First-principles data

We ran DFT-PBE on orthorhombic ordered Hf₀.₅Ti₀.₅N in #59 and found that its density of states within about 0.4 eV of the Fermi level is 0.348 states/eV per atom. We ran revPBE on the (010) surface of ScAlN2 in C2/m (4.5 Å film) and found that its electron affinity is 3.0 eV. When a (110) slab of cubic lanthanum oxide fluoride in #216 (t_film = 4.1 Å) is calculated with DFT (LDA), the electron affinity is 1.5 eV. We ran DFT-PBEsol on the neutral Sn vacancy (VSn) in trigonal SnGe₂ in #164 (24-atom supercell) and found that its mean outward shift of the defect site's first shell of neighbours is -0.521 Å and its largest shift of a host atom is 0.554 Å. When the neutral Al vacancy (VAl) (site 1 of 3) in D023 zirconium trialuminide in #139 (40-atom supercell) is calculated with rev-vdW-DF2, the density of states within about 0.4 eV of the Fermi level is 0.322 states/eV per atom. We ran DFT (LDA) on a (112̄0) slab of rhombohedral indium gallium zinc oxide in #160 (t_film = 8.4 Å) (remark: doubtful: it includes the strain energy of another functional's geometry) and found that its surface energy is 1.4 J/m2. When a (010) slab of orthorhombic Co₉Cu in #38 (t_film = 12.5 Å) is calculated with DFT (LDA), the net magnetic moment is 1.5 μB/atom. When a Hf dopant on an Y site (HfY) in monoclinic YLuF₆ in #10 (1-in-4 replacement) is calculated with DFT-PBEsol, the net spin moment of the cell is 0.997 μB and the largest spin moment on one atom is 0.680 μB. When a Sb dopant on a Se site (SbSe) (site 2 of 3) in trigonal WMoSSe₃ in #156 (1-in-12 replacement) is calculated with PET-OMat-S+D3(BJ) (machine-learned potential), the substitution energy is 1.6 eV. As measured, InSb (F-43m) has an electron affinity of 4.59 eV. When a (112̄0) slab of wurtzite indium monoantimonide (t_film = 4.6 Å) is calculated with DFT-PBEsol, the electron affinity is 3.7 eV. We ran DFT-PBE on a (010) slab of monoclinic GST225 in #8 (t_film = 12.0 Å) (remark: doubtful: it includes the strain energy of another functional's geometry) and found that its surface energy is 0.1 J/m2. We ran rev-vdW-DF2 on a neutral Ge-on-Sn antisite defect (GeSn) (next to 4 Ge) in trigonal ordered Sn₀.₂₅Si₀.₂₅Ge₀.₅ in #156 (32-atom supercell) and found that its density of states within about 0.4 eV of the Fermi level is 0.103 states/eV per atom.